Simulation summary

The (331) surface of Cs2CoF6 [Fm-3m] (no spin) was studied in r2SCAN, where its surface formation energy equals 0.2 J m-2. When SnF4 (I4/mmm) is measured, the cohesive energy is 3.69 eV per atom (heats of formation). SnF4 [I4/mmm] was studied in the RPA on formation and cohesion (on r²SCAN's orbitals), where its atomisation energy per atom within the random phase approximation (RPA) equals 3.77 eV atom⁻¹. Rb$_{4}$U$_{3}$O$_{8}$(AsO$_{4}$)$_{2}$ [P2$_{1}$/m] was studied in r²SCAN+rVV10, where its bulk modulus equals 44 GPa. Within r2SCAN, YGa$_{3}$S$_{6}$ [R$\bar{3}$] is found to have a V/N of 21 Å3/atom. As measured, K2HgSnSe4 (tetragonal) has a band gap of 2.01 eV. Within HSE06, K$_{2}$HgSnSe$_{4}$ [I$\bar{4}$2m] is found to have a calculated E$_{g}$ of 2.4 eV. Within r²SCAN+rVV10, (C$_{5}$H$_{9}$N$_{2}$)(HF$_{2}$) [P2$_{1}$/m] is found to have a V/N of 8 Å3/atom. a (301)-oriented Au$_{8}$Cd surface [I4/mmm] was studied in r2SCAN, where its electron work function equals 5.0 eV. Ca$_{2}$SCl$_{2}$ [P$\bar{3}$m1] was studied in r2SCAN, where its enthalpy of formation equals -2.6 eV atom⁻¹. Within r2SCAN, Zr$_{3}$TaSi$_{2}$ [Fmm2] is found to have a bulk modulus of 152 GPa. SrAl$_{2}$As$_{2}$O$_{7}$ [R32] was studied in HSE06, where its calculated E$_{g}$ equals 5.6 eV. zinc-blende InSb [F-43m] was studied in r²SCAN+rVV10, where its magnetic moment equals 0.0 Bohr magnetons per atom. Within r2SCAN, MgCd2Se3 [Imm2] is found to have a V/N of 28 Å3/atom. Within HSE06, Al2V4O9 [P-3c1] is found to have a calculated E$_{g}$ of 2.4 eV. Within r2SCAN, YIrSn [Pnma] is found to have a magnetic moment of 0.0 Bohr magnetons per atom. Within HSE06, Bi$_{2}$CoFeO$_{6}$ [Cm] is found to have a calculated smallest direct gap of 3.25 eV, a mass density of 7.77 g/cm³ and an energy above the convex hull of competing phases of 27 meV per atom. Within HSE06, PbZr$_{2}$O$_{2}$ [I4/mmm] is found to have a mass density of 8.678 g/cm³ and an energy above the convex hull of competing phases of 138 meV per atom. When Ca2Mg5Si8O22F2 (C2/m) is measured, the density is 3.019 g/cm³ (fluor-tremolite, 293 K). Within r2SCAN, fluoro-tremolite Ca$_{2}$Mg$_{5}$Si$_{8}$O$_{22}$F$_{2}$ is found to have a mass density of 3.01 g/cm³, an energy above the convex hull of competing phases of -11 meV per atom and a cohesive energy of 6.13 eV atom⁻¹. When Sc2O3 (Ia-3) is measured, the density is 3.864 g/cm³ (cubic, 298 K) and the cohesive energy is 7.03 eV per atom (with the zero-point motion left in, extrapolated to 0 K, from enthalpies of formation and atomisation). Within r2SCAN, C-type scandium oxide is found to have a mass density of 3.85 g/cm³, an energy above the convex hull of competing phases of -312 meV per atom and a cohesive energy of 7.17 eV atom⁻¹. Within optB86b-vdW, YAlC [Cmcm] is found to have a mass density of 4.37 g/cm³, an energy above the convex hull of competing phases of -14 meV per atom and a DOS at the Fermi level of 0.13 per eV per atom. The (111) surface of Fe13Ge2 [C2/m] was studied in r2SCAN, where its surface formation energy equals 2.3 J m-2. Within r2SCAN, ZrTi$_{2}$Ni$_{9}$ [R$\bar{3}$m] is found to have a mass density of 8.34 g/cm³, an energy above the convex hull of competing phases of 21 meV per atom, a cohesive energy of 5.18 eV atom⁻¹ and a DOS at the Fermi level of 0.23 per eV per atom. Within r²SCAN+rVV10, Zn2Sn2SbP3 [C2] is found to have a bulk modulus of 68 GPa. Ni6(P3O10)(P2O7)2 [P21/m] was studied in a test of r²SCAN+U's magnetic order (no splitting calculated) (remark: not an altermagnet), where its average altermagnetic splitting ⟨ΔE⟩ from HSE06 equals 0.000 eV. Hf$_{20}$Si$_{12}$B [P2/m] was studied in r2SCAN, where its modulus of rigidity (G) equals 97 GPa and its elastic modulus equals 240 GPa.